1. cubic Mg3O4Zn (Pm-3m), +1% strain along [110], no Poisson relaxation: DFT (PBE) static dielectric constant ε_0 14
2. hexagonal InMo3Te3 (P6_3/m), (11-20) plane strained biaxially by +0.5%: PET-OMat-S (machine-learned potential) strain energy 0.469 meV atom⁻¹, average in-plane stress (σ_xx + σ_yy)/2 (tensile > 0) 0.526 GPa
3. orthorhombic B4Mn3W3 (Amm2): MACE-MPA-0 (machine-learned potential) bulk modulus B 274 GPa
4. Bi2Sb2S3Te3 (Cm), -2% biaxial strain in the (010) plane: PBE+D3(BJ) m_h* (harmonic average over directions) 0.124 m0, strain energy 5.366 meV atom⁻¹, average in-plane stress (σ_xx + σ_yy)/2 (tensile > 0) -1.567 GPa
5. tetragonal BaHf2O6Sr (P4/mmm): HSE06@PBE calculated E_g^dir 5.450 eV
6. orthorhombic GeSiTi (F222): DFT (PBE) cell volume per atom 15 A^3/atom
7. orthorhombic CaO6PbSn2 (Amm2): PBE0 calculated E_g^dir 4.202 eV
8. ScSbSe2Te (R3m): PET-OMat-S+D3(BJ) (machine-learned potential) formation energy per atom -0.8 eV/atom
9. K3Cu3As2 (R-3m): DFT-LDA average electron effective mass 0.29 m0
10. orthorhombic CdO4Zn3 (Amm2): DFT (PBE) D_calc 5.734 g/cc, mean nearest-neighbour (NN) spacing 2.026 Å, unit cell dimension a 3.346 Å, cell length b 6.748 Å, c-axis lattice parameter 9.555 Å, average Cd-site bond length (4 nearest neighbors) 2.185 Å
11. rhombohedral Ge2SSe (R-3m), at 1 GPa: DFT (PBEsol) (V − V_0)/V_0 -1.374 %
12. triclinic Ge2O5Sr (P-1): r2SCAN meta-GGA average electron effective mass 0.34 m0
13. monoclinic Fe2IrNi (P2/m): SevenNet-l3i5 (machine-learned potential) (remark: not the ground state) shear modulus (VRH average) 81.52 GPa, Young's modulus (Voigt–Reuss–Hill average) 223.6 GPa, Poisson's ratio (Voigt–Reuss–Hill average) 0.372, speed of sound (longitudinal, polycrystalline) 5.648 km/s, transverse wave speed c_T in a polycrystalline solid 2.552 km/s, Θ_D (elastic) 373.9 K
14. GeMn3CoO7 (P63): PBE+U cell volume per atom 12 A^3/atom
15. orthorhombic Al6Ru3Ti (Amm2), (010) plane strained biaxially by +1%: r2SCAN meta-GGA unit cell dimension a 4.397 Å, cell length b 4.324 Å, c-axis lattice parameter 15.02 Å, D_calc 5.967 g/cc, mean nearest-neighbour (NN) spacing 2.570 Å, minimum first-shell coordination distance d_min of Ti 2.658 Å
16. monoclinic GeMn2MoO7 (Cm), (001) plane strained biaxially by -2%: PET-OMat-S (machine-learned potential) cell volume per atom 14 A^3/atom
17. hexagonal LiS3SeTeY3 (P-6): revPBE (remark: doubtful: it includes the strain energy of another functional's geometry) formation energy per atom -1.5 eV/atom
18. trigonal S (sulphur) (P3_221): PET-OMAD-S+D3(BJ) (machine-learned potential) (remark: without LO-TO splitting) ω_max(Γ) 491 cm-1; vs expt.: S (Fddd): highest zone-centre phonon = 477 cm⁻¹ (the highest of the modes with A_g symmetry, below 20 K, by vibrational spectroscopy)
19. cubic PbTiO3 (PTO) (Pm-3m), cell parameters taken from PbZrO3: B3PW91 calculated bandgap 3.1 eV
20. cubic FeNiO2 (Fd-3m): r2SCAN meta-GGA (remark: not the ground state) net spin moment 1.5 μ_B/atom
21. L12 NbCo3 (Pm-3m), -2% biaxial strain in the (001) plane: PET-OMAD-S (machine-learned potential) strain energy 10.51 meV atom⁻¹, average in-plane stress (σ_xx + σ_yy)/2 (tensile > 0) -7.409 GPa
22. Ba3HfSn2O9 (P4/mmm): LAK (remark: doubtful: it includes the strain energy of another functional's geometry) formation energy per atom -3.0 eV/atom
23. tetragonal CuLi2NaSe4Ti (P-42m): DFT (PBE) average electron effective mass 1.23 m0
24. orthorhombic CoCrLi2O4 (Imma): PBE+U unit cell dimension a 5.780 Å, cell length b 5.826 Å, c-axis lattice parameter 8.194 Å
25. orthorhombic platinum monogermanide, (001) plane strained biaxially by -0.5%: DFT (PBE) cell volume per atom 17 A^3/atom; vs expt.: unstrained PtGe (Pnma): volume = 16.08 Å³/atom (diffraction)
26. orthorhombic F7FeNa2Sc (Imma): PBE+U net spin moment 0.0 μ_B/atom
27. rhombohedral CdCe2HgO6 (R32), (11-20) plane strained biaxially by +2.4%: DFT (PBEsol) ε_⊥ (normal to the (11-20) plane) -2.697 %
28. MgZn5O6 (P3m1), +2% uniaxial strain along [1-100]: rigid-ion Morse (force field) cell volume per atom 12 A^3/atom
29. cubic TiN (titanium mononitride) (Fm-3m), cell parameters taken from ZrN: DFT (PBE) C44 122.0 GPa, Poisson's ratio (Voigt–Reuss–Hill average) 0.142, speed of sound (longitudinal, polycrystalline) 6.537 km/s, transverse wave speed c_T in a polycrystalline solid 4.223 km/s, Θ_D (elastic) 599.8 K; vs expt.: unstrained TiN (cubic, Fm-3m): Poisson's ratio = 0.19; unstrained TiN (rock-salt (B1), Fm-3m): Debye temperature = 636 K
30. MnP-type NiSi (Pnma), -1% uniaxial strain along [010]: DFT (PBE) average DOS within approximately ±0.2 eV of the Fermi level 0.261 states/eV per atom, strain energy 0.349 meV atom⁻¹, uniaxial stress σ (positive in tension) -0.937 GPa
31. chalcopyrite MgSb2Si: DFT (PBEsol) D_calc 4.095 g/cc, mean nearest-neighbour (NN) spacing 2.642 Å, unit cell dimension a 6.389 Å, c-axis lattice parameter 11.76 Å, average Sb-site bond length (2 nearest neighbors) 2.585 Å
32. monoclinic PdPtSi4Ti2 (Pm), at 2.5 GPa: r2SCAN meta-GGA average DOS within approximately ±0.2 eV of the Fermi level 0.370 states/eV per atom